formula & symmetry & case & method & remark & volume [A^3/atom] & experiment \\
\hline
GdSc$_2$ZnN & P4/mmm, no. 123 & at 2.5 GPa & PBEsol & - & 17.8 & - \\
Hf$_4$MgN$_2$Te & P-6m2, no. 187 & - & PBEsol & - & 16.8 & - \\
C4H9NO4Se & Pc & at 1 GPa & r2SCAN+D3(BJ) & - & 9.2 & - \\
LiInO$_2$ & R-3m, no. 166 & - & LDA & - & 13.1 & - \\
Sc$_3$GaAl$_3$N$_7$ & R3m, no. 160 & -1% uniaxial strain along [1-100] & r2SCAN & - & 9.7 & - \\
MgCo$_4$In$_3$ & P4/mmm, no. 123 & - & HSE06 & - & 14.2 & - \\
Co$_2$IrNi & P4/mmm, no. 123 & - & SOGGA11 & - & 12.3 & - \\
Ba$_2$HfOS$_3$ & Immm, no. 71 & - & SevenNet-0 (machine-learned potential) & - & 24.4 & - \\
ordered Zr$_{0.8}$Ti$_{0.2}$Mg & P4/mmm, no. 123 & - & PBEsol & - & 20.7 & - \\
Cd$_3$Sn$_3$Se$_4$Te$_2$ & C2/m, no. 12 & - & r2SCAN & - & 26.8 & - \\
Mn$_2$NiAl$_2$B$_2$ & Cmmm, no. 65 & - & PBEsol & - & 9.8 & - \\
U$_2$O$_2$Cl$_5$ & Cmmm, no. 65 & - & MACE-MPA-0 (machine-learned potential) & - & 27.4 & - \\
In$_3$Ga$_3$NP$_4$As & P1, no. 1 & -1.5% biaxial strain in the (010) plane & r2SCAN+D4 & - & 20.8 & - \\
ordered Sc$_{0.5}$In$_{0.5}$N & P3m1, no. 156 & -1.2% uniaxial strain along [0001] & PBEsol & - & 14.5 & - \\
Cd$_4$MnS$_4$Se & I-4, no. 82 & spins alternating (101) planes & r2SCAN & - & 25.3 & - \\
NbTe4 & P4/mcc & +1.5% biaxial strain in the (100) plane & PBEsol & - & 29.3 & unstrained NbTe4 (P4/mcc): volume = 27.67 Å³/atom (diffraction) \\
PbHgS$_2$ & P3m1, no. 156 & at 2 GPa & PBEsol & - & 28.3 & - \\
NbAg3 & P4/nmm & -0.5% uniaxial strain along [001] & r2SCAN & - & 17.4 & - \\
ScFeMo$_4$ & C2/m, no. 12 & - & PBEsol & - & 15.2 & - \\
C$_{12}$H$_{30}$I$_4$N$_2$ & C2/m, no. 12 & at 1.5 GPa & SevenNet-0+D3(BJ) (machine-learned potential) & - & 9.7 & C12H30I4N2 (C2/m) at ambient pressure: volume = 11.72 Å³/atom (295 K, diffraction) \\
Ti$_5$Co$_4$Ag & P4/mmm, no. 123 & +0.5% uniaxial strain along [110] & PBEsol & - & 13.4 & - \\
RhSn$_4$ & P3$_1$21, no. 152 & at 0.5 GPa & PBEsol & - & 22.7 & - \\
Ta2Ni2Au & P4/mbm & - & SevenNet-l3i5 (machine-learned potential) & - & 15.0 & - \\
ScAlSi$_2$ & P-3m1, no. 164 & - & r2SCAN & - & 17.8 & - \\
Y$_2$NbVO$_8$ & I-4m2, no. 119 & +0.5% biaxial strain in the (110) plane & PBEsol & - & 13.7 & - \\
TiNi2Si6 & Immm & -2% biaxial strain in the (010) plane & PBEsol & - & 13.6 & - \\
SrAuO$_2$ & Cmmm, no. 65 & - & r2SCAN & - & 15.6 & - \\
Ti4CoNi8Al3 & P4/mmm & at 8 GPa & HSE06 & doubtful & 12.1 & - \\
LuInSc$_2$Tl$_4$Se$_8$ & C2/m, no. 12 & at 0.5 GPa & SevenNet-l3i5 (machine-learned potential) & - & 27.2 & - \\
Mg2PbSe2Te & Cmc21 & - & PBEsol & - & 31.0 & - \\
TiSb$_4$ & Ibam, no. 72 & - & BEEF-vdW & - & 26.2 & - \\
Ta$_3$Ni$_4$ & I4/mmm, no. 139 & +2% uniaxial strain along [100] & EAM (force field) & - & 13.5 & - \\